Formula, Symmetry, Method, V/N [Å³/atom], lab value
RbTa7Mo2N10, Amm2, r2SCAN+rVV10, 13, -
Tb2GaAlO6, P21/c, HSE06, 11, -
TaSe2, Ama2, r2SCAN+rVV10, 23, TaSe2 (P63/mmc): volume 21.75 Å³/atom (diffraction)
Cd2Co(BF4)2F6, P-3, r2SCAN+rVV10, 12, -
ZrRu2B2, Fddd, r2SCAN, 13, -
Ti4Be2C5, P-3m1, r2SCAN, 9, -
Fe2Co2BeAs2, I4/m, r2SCAN, 12, -
TiAl7, Fm-3m, r2SCAN, 16, -
Tl2Pd3S4, Fmmm, r2SCAN, 23, -
PrNiIn2, Cmcm, r2SCAN, 22, -
PbCdBr4, P2/c, r2SCAN+rVV10, 32, -
Mg2Zr5Ta2N10, R-3m, r2SCAN, 12, -
MnFe2Co3, P4/mmm, r2SCAN, 12, -
SrLaO(OH)Se, R-3m, optB86b-vdW, 19, -
PtAlSi, Cmce, r2SCAN, 16, -
HoNi4In, P63mc, r2SCAN, 14, -
La2Au5Ge3, Ibam, r2SCAN, 21, -
Ag3Ga2(AsO4)3, Ia-3d, r2SCAN, 12, -
BaLa5AlSnN2, P4/mmm, r2SCAN, 28, -
Ra6Mg19Al4, F-43m, r2SCAN, 30, -
BaSc2Cu9, R-3m, r2SCAN, 16, -
ScZr5N8, C2/m, r2SCAN, 14, -
LiScSe2, R-3m, r2SCAN+rVV10, 20, -
Sr3V2O8, R-3c, r2SCAN, 14, Sr3V2O8 (R-3m): volume 14.10 Å³/atom (diffraction)
Nb6AgTe, Cmcm, r2SCAN, 20, -
Pb7HgCr8O32, P1, r2SCAN, 15, -
Mo3SClF23, P1, optB86b-vdW, 15, -
Ca15Rh(O2)16, I4/mmm, r2SCAN, 12, -
ordered Mg0.5Zn0.5O, Pmc21, HSEsol, 12, -
NaCaMnV2(PO4)3, C2/c, r2SCANh, 11, -
Ta2Te2O11, Imm2, r2SCAN, 19, -
Ca3Zr2O7, Cmc21, r2SCAN, 13, -